First-principles data

KAlTi2O6 in C2/c, (010) facet, 11.4 Å thick by DFT-PBEsol → E_surf 1.21 J/m2
Ga5Al3N6As2 in P3m1, V(As) (q = 0) center (next to 4 Ga), 48-atom supercell by SCAN+rVV10 → N(E) within ~0.4 eV of E_F 0.080 states/eV per atom
Sr2Ir2GaSi in P4mm by DFT-PBEsol → average volume per atom 22.5 Å³ per atom
CoNi2Zn in I4/mmm, (100) facet, 5.3 Å thick by DFT (r2SCAN) → net spin moment 0.75 Bohr magnetons per atom
In2S in P31m, (10-10) facet, 17.1 Å thick by DFT (LDA) (remark: doubtful: it includes the strain energy of another functional's geometry) → E_surf 0.39 J/m2
BaInP in Pnma, (100) facet, 3.8 Å thick by SG4 (remark: doubtful: it includes the strain energy of another functional's geometry) → E_surf 0.57 J/m2
Hf3TiRh4Si4 in Pm by DFT (r2SCAN) → average nearest-neighbor distance around Ti (CN = 11) 2.843 Å, average nearest-neighbor distance around Hf (CN = 11) 2.873 Å
VSn3SSe7 in Pm, isolated sheet, 2-layer stack by r2SCAN+D3(BJ) → highest spin magnetic moment among all atomic sites 1.254 Bohr magnetons
Mg3Zr4, (101)-oriented film, thickness ≈ 9 Å, indexed as {771} in the underlying cubic cell, Li substituted for the outermost Mg by DFT (r2SCAN) → N(E) within ~0.2 eV of E_F 0.996 states/eV per atom
pyrochlore Lu2Ge2O7 in Fd-3m, Al substituting for Ge, 1 in 8 by DFT-PBEsol → substitutional energy -1.30 eV
gamma′-Ni3Al by hybrid DFT (HSE06) → net spin moment 0.31 Bohr magnetons per atom [experiment: saturation moment per atom = 0.0563 μB (magnetization measurement)]
V5Mo4 in I4/mmm, (110) facet, 19.3 Å thick by optPBE-vdW (remark: doubtful: it includes the strain energy of another functional's geometry) → E_surf 2.72 J/m2
orthorhombic MgGeN2 in Pna21 by evGW0@PBEsol → theoretical largest E_g near the Fermi energy 4.399 eV, theoretical gap between the highest occupied and lowest unoccupied levels 4.399 eV [experiment: MgGeN2 (Pna21): band gap = 4.28 eV (film, optical transmittance)]
Cd9Al2Zn13O24 in Cm, dopants on nearby sites by PET-OMat-S (machine-learned potential) (remark: doubtful: the cells may differ in a second way, such as a distortion that only some of them made, so their differences needn't come from the stated change) → defect–defect interaction energy (negative if attractive) 0.709 eV
L21 MnFe2Al, Hg(Al) center, 1 of 8 replaced by HSEsol (remark: not the ground state) → N(E) within ~0.4 eV of E_F 0.460 states/eV per atom, spin polarisation near the Fermi level -42.55 %, net spin magnetization integrated over the cell 65.8 Bohr magnetons, highest spin magnetic moment among all atomic sites 3.067 Bohr magnetons
RuCo2Ag in P3m1, (11-20) facet, 6.6 Å thick by DFT (LDA) → WF 4.44 eV